Simulation summary

AuSn$_2$ (Fm$\bar{3}$m) | DFT-LDA | density of states within about 0.2 eV of the Fermi level: 0.531 states/eV per atom
Os$_2$B$_3$ (P6$_3$/mmc) | DFT-LDA | density of states within about 0.2 eV of the Fermi level: 0.153 states/eV per atom
Fe$_2$CoGe (P4/mmm) | DFT (PBEsol) | density of states within about 0.2 eV of the Fermi level: 0.876 states/eV per atom | mean Fermi velocity: 1.873 10⁵ m/s | spin polarisation near the Fermi level: -59.54 % | elastic constant C11: 237.2 GPa | elastic constant C12: 239.8 GPa | elastic constant C13: 160.2 GPa
W (Im-3m), -0.5% uniaxial strain along [111] | r2SCAN meta-GGA | density of states within about 0.2 eV of the Fermi level: 0.399 states/eV per atom | mean Fermi velocity: 8.567 10⁵ m/s | Drude plasma energy (mean over directions): 7.495 eV | Drude plasma energy (in the basal plane): 7.474 eV | Drude plasma energy (along c): 7.538 eV | resistivity times mean free path, ρλ (mean over directions): 8.991 10⁻¹⁶ Ω m²; vs measured: W (Im-3m): product of resistivity and mean free path = 10.1 10⁻¹⁶ Ω m² (film, by Fuchs' model, Fuchs-Sondheimer fit of resistivity against thickness); unstrained W (Im-3m): plasma energy = 6.2 eV (295 K, Drude fit), plasma energy = 6.41 eV (Drude fit by eye to infrared optical constants)
Hf$_2$NiAl$_3$ (R$\bar{3}$m) | r2SCAN meta-GGA | density of states within about 0.2 eV of the Fermi level: 0.726 states/eV per atom | Drude plasma energy (mean over directions): 3.844 eV | Drude plasma energy (in the basal plane): 3.611 eV | Drude plasma energy (along c): 4.274 eV | resistivity times mean free path, ρλ (mean over directions): 13.78 10⁻¹⁶ Ω m² | resistivity times mean free path, ρλ (in the basal plane): 15.86 10⁻¹⁶ Ω m²
HfAg$_2$ (P6/mmm) | r2SCAN meta-GGA | density of states within about 0.2 eV of the Fermi level: 0.584 states/eV per atom | mean Fermi velocity: 5.585 10⁵ m/s
AgCu2I4 (P-42m), -1.2% biaxial strain in the (001) plane | HSE06 hybrid DFT (remark: doubtful: the k-mesh, or the interpolation on it, may be too coarse) | density of states within about 0.2 eV of the Fermi level: 0.706 states/eV per atom
Sc2SeTe (R-3m) | AM05 | density of states within about 0.2 eV of the Fermi level: 0.557 states/eV per atom | mean Fermi velocity: 3.311 10⁵ m/s
Ni$_8$Sn (I4/mmm), +1.5% biaxial strain in the (001) plane | HSE06 hybrid DFT (remark: doubtful: it relaxed to a cell whose proportions differ from the given one's by over 8%) | density of states within about 0.2 eV of the Fermi level: 0.360 states/eV per atom | spin polarisation near the Fermi level: -32.81 % | largest spin moment on one atom: 0.812 μB | energy relative to the unstrained cell: 4.925 meV/atom | mean in-plane stress, positive in tension: 3.963 GPa
Zr$_3$CN (R32) | HSE12 | density of states within about 0.2 eV of the Fermi level: 0.528 states/eV per atom
D03 Mg$_3$Y (Fm$\bar{3}$m) | DFT-LDA (remark: doubtful: the k-mesh, or the interpolation on it, may be too coarse) | density of states within about 0.2 eV of the Fermi level: 0.459 states/eV per atom | mean Fermi velocity: 6.307 10⁵ m/s
MgRh2In (Fm-3m) | DFT-LDA | density of states within about 0.2 eV of the Fermi level: 0.322 states/eV per atom | mean Fermi velocity: 7.057 10⁵ m/s